tetragonal SrMnP (P4/nmm), pressure: 3 GPa
functional: DFT-LDA
calculated Eg: 0.0 eV

tetragonal Zr3GeO8 (I-42m)
functional: r2SCAN meta-GGA
calculated Eg: 4.6 eV

orthorhombic silver thioarsenate (Ag3AsS4) (Pmn21), shear strain of +4.5% between the [100] and [010] directions
functional: r²SCAN50
calculated Eg: 4.4 eV

monoclinic Sr2ZrPbO6 (P21/c)
functional: DFT (PBEsol)
calculated Eg: 2.4 eV

In2Si2P3Br3, 2D sheet
functional: N12-SX
calculated Eg: 2.5 eV

MoTaS2Te2 (P-6m2)
functional: rev-vdW-DF2
calculated Eg: 0.0 eV

orthorhombic ordered Mg0.2Zn0.8Se0.8Te0.2 (Imm2)
functional: mBJ
calculated Eg: 2.5 eV

ordered inverse spinel zinc orthotitanate, (001) in-plane biaxial strain of +1.5%, no out-of-plane cell relaxation
functional: HSE06 hybrid DFT
calculated Eg: 4.2 eV
experiment: unstrained Zn2TiO4 (cubic inverse spinel, Fd-3m): optical gap 3.44 eV (direct Tauc plot, phase assigned within multiphase powder, diffuse reflectance Tauc plot)

monoclinic Cd5ZnS2Te4 (Cm), (001) in-plane biaxial strain of +1.5%
functional: BEEF-vdW
calculated Eg: 0.6 eV

triclinic ordered Sn2Si2H3Cl5 (P-1)
functional: HSE06+D3
calculated Eg: 4.3 eV

tetragonal SnPb4SeTe4 (I4/mmm)
functional: DFT (PBEsol)
calculated Eg: 0.3 eV

rhombohedral ZnGd3O (R-3m), lattice parameters set to MgGd3O values
functional: HSE06 hybrid DFT
calculated Eg: 0.0 eV

GaVO4 (Cmcm), +1.5% uniaxial strain along [100]
functional: HSE06 hybrid DFT
calculated Eg: 4.8 eV

orthorhombic Au3TeF8 (C222)
functional: DFT (PBEsol)
calculated Eg: 0.0 eV

zircon scandium vanadate, (001) in-plane biaxial strain of +2%
functional: HSE06 hybrid DFT
calculated Eg: 4.3 eV
experiment: unstrained ScVO4 (I41/amd): optical gap 3.49 eV (77 K, lowest band of the luminescence excitation spectrum)

cubic carbon ditelluride (CTe2) (Pa-3), pressure: 2 GPa
functional: DFT-LDA
calculated Eg: 0.8 eV

hexagonal Sc3CoGa3Ge2 (P-62m), -1.5% [1-100] uniaxial strain
functional: HSE06 hybrid DFT
calculated Eg: 0.0 eV

monoclinic Rb3Nb2S11 (C2/c)
functional: r2SCAN meta-GGA
calculated Eg: 1.7 eV

orthorhombic FeCuSi (Cmcm), pressure: 8 GPa
functional: HISS
calculated Eg: 0.0 eV

rhombohedral CaTiH6 (R-3)
functional: HSE06 hybrid DFT
calculated Eg: 0.2 eV

trigonal TaWSSe3 (P-3m1)
functional: rev-vdW-DF2
calculated Eg: 0.0 eV

orthorhombic TiNb5NiPt (Pmm2)
functional: r²SCAN+rVV10
calculated Eg: 0.0 eV

TiSi3NbC5 (P3m1), +0.5% uniaxial strain along [0001]
functional: GAM
calculated Eg: 0.0 eV

monoclinic mercurous sulfate (Hg2SO4) (P2/c)
functional: HSE06@PBE
calculated Eg: 3.0 eV